When YNbN₂ (P6₃/mmc) (+1.5% biaxial strain in the (0001) plane) is calculated with DFT-r2SCAN, the volume is 12.5 Å³/atom.
We ran PET-MAD-S 1.6 (machine-learned potential) on CaSc₂Au₃ (P4/mmm) and found that its volume is 20.8 Å³/atom.
We ran DFT-r2SCAN on Ba₂In₂O₅ (Ima2) and found that its volume is 17.0 Å³/atom. When it is measured, the volume is 16.97 Å³/atom (diffraction).
We ran r2SCAN+SOC on Ni₂Si (P4/nmm) and found that its volume is 11.2 Å³/atom. Experiment gives Ni2Si (P63/mmc) a volume of 10.51 Å³/atom (diffraction).